{"compound": "zinc-blende AlP", "space_group": "F-43m", "system": "-4.5% uniaxial strain along [110], other dimensions held", "experiment": "unstrained AlP (F-43m): band gap = 2.5 eV (300 K)", "method": "GW (G₀W₀@PBE)", "calculated band gap [eV]": 1.9}
{"compound": "w-boron nitride", "space_group": "#186", "experiment": "BN (hexagonal (α-BN), P63/mmc): band gap = 6.0 eV (approximate)", "method": "PBEsol", "calculated band gap [eV]": 5.1}
{"compound": "ordered W₀.₅Mo₀.₅Se₂", "system": "sheet", "method": "WC", "calculated band gap [eV]": 1.6}
{"compound": "LaY₃Pt₄Bi₄", "space_group": "#8", "system": "-1.2% biaxial strain in the (001) plane", "method": "PBEsol", "calculated band gap [eV]": 0.0}
{"compound": "Cu₂InScO₄", "space_group": "#164", "method": "HSEsol", "calculated band gap [eV]": 2.1}
{"compound": "ordered In₀.₆Al₀.₂Ga₀.₂As", "space_group": "#8", "system": "+0.5% uniaxial strain along [010]", "method": "LDA", "calculated band gap [eV]": 0.0}
{"compound": "lanthanum lutetium oxide", "space_group": "#156", "system": "at 8 GPa", "experiment": "LaLuO3 (Pnma): optical gap = 5.6 eV (at an unstated temperature, on a single crystal)", "method": "GW (G₀W₀@PBE)", "remark": "doubtful: the result may have an error that comes from the set-up or the analysis", "calculated band gap [eV]": 4.5}
{"compound": "Li₂Ga", "space_group": "#63", "system": "+1.5% biaxial strain in the (010) plane", "method": "PBEsol", "calculated band gap [eV]": 0.0}
{"compound": "Na₂KScF₆", "space_group": "#225", "method": "PBEsol", "calculated band gap [eV]": 5.2}
{"compound": "germanium carbide", "space_group": "#194", "method": "PBEsol0", "calculated band gap [eV]": 2.1}
{"compound": "Au3Ag2In2Sn3", "space_group": "Pm", "method": "WC", "calculated band gap [eV]": 0.0}
{"compound": "In₂AlNAs₂", "space_group": "#156", "method": "AM05", "calculated band gap [eV]": 0.0}
{"compound": "LaAgTi₂O₆", "space_group": "#123", "system": "+1.2% biaxial strain in the (001) plane", "method": "r2SCAN", "calculated band gap [eV]": 2.2}
{"compound": "CoZnTe₂", "space_group": "#160", "system": "-3% uniaxial strain along [1-100]", "method": "PBE", "calculated band gap [eV]": 0.0}
{"compound": "Si2GeSn", "space_group": "P3m1", "method": "PBE+rVV10L", "calculated band gap [eV]": 0.0}
{"compound": "Ni2STe", "space_group": "R3m", "system": "-1.2% biaxial strain in the (0001) plane", "method": "PBE+D3(BJ)", "calculated band gap [eV]": 0.0}